SrZrGeO$_{5}$ (No. 15), V$_{Sr}^{×}$ center, 32-atom supercell by DFT-PBEsol => net magnetic moment of the simulation cell (spin only) 2 μ_B, largest atomic spin magnetic moment 0.455 μ_B
Ti$_{3}$Ni$_{4}$Ge$_{2}$Si$_{2}$ (No. 12), Pd$_{Ni}$ center, 1/12 substitution by DFT-HSE06 => substitution energy E$_{sub}$ 0.13 eV
Cs$_{2}$InCrI$_{5}$Cl (No. 107) by MACE-MPA-0 (machine-learned potential) (remark: not the ground state) => highest Gamma-point phonon wavenumber of the calculated cell 248.3 cm^-1
ScAuOSe (No. 4), Se$_{Au}^{×}$ center (2-fold site), 32-atom supercell by DFT-r2SCAN => theoretical max. energy gap near E$_{F}$ 1.137 eV, theoretical highest occupied to lowest unoccupied eigenvalue gap 0.000 eV
Zn$_{2}$NBr (No. 33) by DFT (LDA) => theoretical bandgap energy 1.97 eV; vs observed: band gap = 3.28 eV
t-hafnium(IV) oxide, W$_{Hf}$ center, 25% W-doped by r2SCAN+SOC => net magnetic moment of the simulation cell (spin only) 1.971 μ_B, largest atomic spin magnetic moment 1.554 μ_B, maximum absolute local orbital moment 0.204 μ_B
Cr$_{5}$Mn (No. 12) by HISS => theoretical bandgap energy 0.00 eV
CdZn2S2Te (P3m1), neutral Li interstitial, 24-atom cell, from the pure elements by DFT-PBEsol => ΔE$_{f}$ 0.03 eV
PtNi3Al6 (P3m1), (11-20) surface, 4.1 Å film by DFT-PBEsol => surface energy γ 1.81 J m-2
Hf$_{2}$TaMoSi$_{2}$ (No. 26) by DFT-HSE06 => near-Fermi-level density of states (DOS, window half-width ≈ 0.4 eV) 0.209 states/eV per atom
Mg6Ga2N (Fm-3m), (111) surface, 14.9 Å film by rev-vdW-DF2 => E$_{vac}$ − E$_{F}$ 3.97 eV
TiCu$_{2}$Al (No. 225), Sb$_{Cu}$ center, 1/16 substitution by DFT (LDA) => near-Fermi-level density of states (DOS, window half-width ≈ 0.4 eV) 0.531 states/eV per atom
SrCaCu$_{2}$Cl$_{8}$ (No. 97) by DFT-PBEsol => enthalpy of formation -1.47 eV atom⁻¹
IrCuIn$_{4}$ (No. 69), V$_{In}^{×}$ center, 24-atom host supercell, chemical potentials taken from the elemental phases by DFT-r2SCAN => ΔE$_{f}$ 0.75 eV
GeSiC$_{2}$ (No. 40), (100) facet, 7.9-Å-thick slab by DFT-r2SCAN => E$_{vac}$ − E$_{CBM}$ 4.71 eV
Ba$_{4}$Sr$_{2}$AlGaO$_{2}$ (No. 139) by DFT-r2SCAN => volume per atom 30.7 Å^3/atom